Calculated properties

trigonal Ni2Ga2Sn intermetallic [P-3m1, trigonal] by HSE06 → near-Fermi-level density of states (DOS, window half-width ≈ 0.2 eV) 0.188 states/eV per atom
tetragonal beryllium zinc sulfide BeZnS2 [P-4m2, tetragonal], +3% uniaxial strain parallel to [001] by r²SCAN → average volume per atom 17.1 Å³ per atom
monoclinic MgHgZnSSe2 [Cc, monoclinic] by r²SCAN → highest Γ-point phonon frequency of the simulation cell 340.8 1/cm, ΔE_mix vs. Imm2 Mg2ZnSSe2 and Imm2 Hg2ZnSSe2 1.197 meV atom⁻¹
Rh2AgIn [P4/mmm] by HSE06 (remark: without LO-TO splitting) → highest phonon wavenumber at q = 0 (without LO–TO splitting) 199 1/cm
hexagonal PtPd5 intermetallic [P-6m2, hexagonal] by EAM (force field) → average volume per atom 14.8 Å³ per atom
rhombohedral Ga5N3Sb2 [R3m, rhombohedral] by r²SCAN → formation energy per atom -0.20 eV per atom
LaIr2B2C [I4/mmm] by HISS → near-Fermi-level density of states (DOS, window half-width ≈ 0.2 eV) 0.298 states/eV per atom
rhombohedral Zr2WTa3 intermetallic [R-3m, rhombohedral] by PBEsol → near-Fermi-level density of states (DOS, window half-width ≈ 0.2 eV) 1.470 states/eV per atom, polycrystalline shear modulus in the Voigt-Reuss-Hill approximation 47.44 GPa, Hill-averaged Young's modulus 130.6 GPa, elastic modulus C11 230.2 GPa, elastic modulus C12 131.7 GPa, elastic modulus C13 152.4 GPa
CoNi3S4 [P-43m] by PBEsol → elastic modulus C44 20.78 GPa, largest local magnetic moment (spin contribution) 0.914 μ_B, Poisson's ratio νH in the Hill approximation 0.303, polycrystalline P-wave velocity 4.522 km s⁻¹, transverse wave speed cT in a polycrystalline solid 2.403 km s⁻¹, Debye temperature ΘD from the average sound velocity 318.6 K
layered LiCrO2 [R-3m, rhombohedral] by PBEsol → highest Γ-point phonon frequency of the simulation cell 564.5 1/cm, largest local magnetic moment (spin contribution) 2.533 μ_B [measured: ordered moment = 2.68 μB (for Cr, neutron diffraction)]
rhombohedral lanthanum copper sulfide LaCuS2 [R-3m, rhombohedral] by vdW-DF3-opt2 → theoretical bandgap 2.12 eV
Pd5Cu [P-62m] by r²SCAN → direction-averaged ωp 3.901 eV, in-plane Drude plasma frequency 4.032 eV, bare c-axis plasma frequency ωp,c 3.625 eV, bulk resistivity × MFP, directional mean 8.165 10⁻¹⁶ Ω m², resistivity–mean free path product in the basal plane 7.971 10⁻¹⁶ Ω m², c-axis resistivity–mean free path product 8.582 10⁻¹⁶ Ω m²
triclinic K2TlBiI4Br2 [P1, triclinic] by r²SCAN → static k value 12.9
β-Co2P2O7 by MACE-MPA-0 (machine-learned potential) (remark: without LO-TO splitting) → highest phonon wavenumber at q = 0 (without LO–TO splitting) 1012 1/cm
monoclinic Cd2Hg4Se5S [Cm, monoclinic] by MACE-MPA-0+D3(BJ) (machine-learned potential) → average volume per atom 28.8 Å³ per atom
orthorhombic Cu2HgSnS2Se2 [Fmm2, orthorhombic] by HISS → hole effective mass mh* harmonically averaged over directions 0.974 m_e